We ran DFT-r2SCAN on AlVO4 (Cmcm) and found that its lowest optical phonon at the zone centre (negative if imaginary) is 189.7 cm⁻¹, its mean electronic relative permittivity is 3.853 and its long-wavelength refractive index (mean over directions) is 1.963.
When Sb2S2Se (R-3m) (biaxial ε∥ = -0.75%, (0001) plane) is calculated with DFT (LDA) (remark: doubtful: it relaxed to a cell whose proportions differ from the given one's by over 8%), the lowest optical phonon at the zone centre (negative if imaginary) is 64.40 cm⁻¹.
When In2Ga2P3Sb (R3m) is calculated with PET-OMAD-S (machine-learned potential), the lowest optical phonon at the zone centre (negative if imaginary) is 40.60 cm⁻¹, the mean lattice thermal conductivity at 300 K is 18.50 W/(m K), the lattice thermal conductivity across the c axis at 300 K is 20.99 W/(m K) and the mean lattice thermal conductivity at 300 K with a single isotope of each element is 18.77 W/(m K).
When CaPd2Sn (R-3m) (+4.5% strain along the [1-100] axis, no transverse cell relaxation) is calculated with PET-OMat-S (machine-learned potential), the lowest optical phonon at the zone centre (negative if imaginary) is 68.47 cm⁻¹.
We ran DFT-r2SCAN on In4PAsSb2 (R3m) and found that its lowest optical phonon at the zone centre (negative if imaginary) is 30.14 cm⁻¹.
When Rb4KH5 (R-3m) is calculated with PET-OMAD-S (machine-learned potential), the lowest optical phonon at the zone centre (negative if imaginary) is 32.20 cm⁻¹.
We ran DFT-HSE06 on In2B2P3As (P-4m2) and found that its lowest optical phonon at the zone centre (negative if imaginary) is 36.64 cm⁻¹.
When LaNiGa5 (P4/mmm) is calculated with MACE-MPA-0 (machine-learned potential), the lowest optical phonon at the zone centre (negative if imaginary) is 40.49 cm⁻¹.
When tetragonal BaO2 (I4/mmm) (biaxial ε∥ = -3%, (110) plane) is calculated with DFT-r2SCAN, the lowest optical phonon at the zone centre (negative if imaginary) is 135.9 cm⁻¹.
We ran DFT-r2SCAN on Ca4SnN4 (P-1) and found that its lowest optical phonon at the zone centre (negative if imaginary) is 96.83 cm⁻¹.
We ran DFT-PBEsol on SiC (P3m1) (+1.5% uniaxial strain along [11-20]) and found that its lowest optical phonon at the zone centre (negative if imaginary) is 161.7 cm⁻¹.
When Al4N3P (Pm) is calculated with DFT-PBEsol, the lowest optical phonon at the zone centre (negative if imaginary) is 151.7 cm⁻¹.
We ran DFT-PBEsol on Ti2GaGe3 (Amm2) (biaxial ε∥ = +2.4%, (001) plane) and found that its lowest optical phonon at the zone centre (negative if imaginary) is 97.02 cm⁻¹.
We ran DFT-HSE06 on C15 NbCr2 (Fd-3m) (biaxial ε∥ = +1%, (001) plane) and found that its lowest optical phonon at the zone centre (negative if imaginary) is 197.2 cm⁻¹.
When PdNi2AgSn2 (Cmmm) (+0.8% biaxial strain in the (100) plane) is calculated with DFT-HSE06, the lowest optical phonon at the zone centre (negative if imaginary) is 19.65 cm⁻¹.
We ran DFT-PBEsol on Fr6Se2IBr (P-6m2) (biaxial ε∥ = -1%, (0001) plane) and found that its lowest optical phonon at the zone centre (negative if imaginary) is -30.31 cm⁻¹, its mean electronic relative permittivity is 3.611 and its long-wavelength refractive index (mean over directions) is 1.900.
We ran DFT-PBEsol on MgZnTe2 (P-4m2) (+2.4% strain applied along the [001] axis) and found that its lowest optical phonon at the zone centre (negative if imaginary) is 51.49 cm⁻¹, its mean lattice thermal conductivity at 300 K is 10.48 W/(m K), its lattice thermal conductivity across the c axis at 300 K is 11.12 W/(m K), its lattice thermal conductivity along the c axis at 300 K is 9.200 W/(m K) and its mean lattice thermal conductivity at 300 K with a single isotope of each element is 10.85 W/(m K).
We ran DFT-PBEsol on LaGaSe2 (P21/m) and found that its lowest optical phonon at the zone centre (negative if imaginary) is 58.90 cm⁻¹, its mean electronic relative permittivity is 12.96 and its long-wavelength refractive index (mean over directions) is 3.600.
We ran DFT-PBEsol on LiCuHgSiS4 (I-4) and found that its lowest optical phonon at the zone centre (negative if imaginary) is 49.52 cm⁻¹.
When TiMoSi2C4 (P3m1) (pressure: 4 GPa) is calculated with DFT-PBEsol, the lowest optical phonon at the zone centre (negative if imaginary) is 86.74 cm⁻¹.
When B3GaP4 (P3m1) is calculated with DFT-PBEsol, the lowest optical phonon at the zone centre (negative if imaginary) is 90.70 cm⁻¹.
We ran DFT-r2SCAN on rhombohedral BaTiO3 (R3m) (biaxial ε∥ = +0.8%, (0001) plane) and found that its lowest optical phonon at the zone centre (negative if imaginary) is 161.7 cm⁻¹, its mean lattice thermal conductivity at 300 K is 6.870 W/(m K), its lattice thermal conductivity across the c axis at 300 K is 7.086 W/(m K), its lattice thermal conductivity along the c axis at 300 K is 6.439 W/(m K) and its mean lattice thermal conductivity at 300 K with a single isotope of each element is 6.897 W/(m K). When unstrained BaTiO3 (P4mm) is measured, the thermal conductivity is 0.048 W/(cm K) (polycrystal, 300 K), the thermal conductivity is 5.5 W/(m K) (in the basal plane, 300 K, steady state) and the thermal conductivity is 2.7 W/(m K) (single crystal, along c, 295 K, scanning thermal microscopy).
We ran DFT-r2SCAN on SnSi4C (Imm2) (pressure: 12 GPa) and found that its lowest optical phonon at the zone centre (negative if imaginary) is 78.90 cm⁻¹.
When GeO2 (Ibam) is calculated with r²SCAN+D3(BJ), the lowest optical phonon at the zone centre (negative if imaginary) is -94.98 cm⁻¹, the mean electronic relative permittivity is 2.824 and the long-wavelength refractive index (mean over directions) is 1.680. As measured, GeO2 (P42/mnm) has an electronic permittivity of 4.1 (in the basal plane). As measured, GeO2 (quartz, P3121) has a refractive index of 1.735.